DFT results

## D022 VNi3, +1% uniaxial strain parallel to [001]
PET-OMat-S (machine-learned potential) results
volume: 11.2 Å³ per atom
experiment: unstrained VNi3 (I4/mmm): volume 11.31 Å³/atom (diffraction)

## CsCuO2 in Cmcm
SevenNet-0 (machine-learned potential) results
volume: 22.9 Å³ per atom
experiment: volume 21.59 Å³/atom (diffraction)

## Ga4PAsSb2 in Pm, +2.4% uniaxial strain parallel to [100]
r²SCAN results
volume: 25.2 Å³ per atom

## Ge2Cr2O5 in P-3m1
rev-vdW-DF2 results
volume: 11.6 Å³ per atom